We ran HSE06 on AlC₂SnTi₆ (Fm3̄m) and found that its theoretical band-gap energy is 0.0 eV.
We ran LAK on Al₃Ir₂RuSc₃ (P6̄2m) (with the lattice vectors of Sc₃RuIr₂Ga₃) and found that its theoretical band-gap energy is 0.0 eV.
When Sc2YAlN4 (P4mm) is calculated with HSE06, the theoretical band-gap energy is 1.0 eV.
We ran r²SCAN on magnesium metagermanate (R3) and found that its theoretical band-gap energy is 3.5 eV. Experiment gives MgGeO3 (Pbca) an optical gap of 5.68 eV (polycrystal, 295 K, diffuse reflectance).
When AsTe (Fm3̄m) (+1% uniaxial strain parallel to [001]) is calculated with HISS+SOC, the theoretical band-gap energy is 0.0 eV.
We ran r²SCAN on Al₆As₇B (R3m) and found that its theoretical band-gap energy is 0.6 eV.
We ran HSE12+SOC on PbS₃Sn (Cmcm) and found that its theoretical band-gap energy is 1.9 eV. Experiment gives PbS3Sn (orthorhombic, Pnma) a band gap of 1.05 eV.
We ran SCAN+rVV10 on OsAsP (P2/m) and found that its theoretical band-gap energy is 0.7 eV.